Task: estimate the r²SCAN result for TiNbCu2Si4 in P4mm.
Answer: DOS near E_F (about ±0.2 eV) 0.208 states/eV per atom

In experiments on unstrained Mo (Im-3m), the volume is 15.57 Å³/atom (diffraction).
Q: What does PET-OMat-S (machine-learned potential) give for body-centered cubic Mo (-0.5% uniaxial strain along [110])?
A: The cell volume per atom is 15.8 A^3/atom.

Q: What does MS1 give for CsBeBr3 in Cmc21?
A: The formation energy per atom is -1.54 eV/atom.

Task: estimate the SevenNet-l3i5 (machine-learned potential) result for W2Co3Cu in R-3m.
Answer: cell volume per atom 12.4 A^3/atom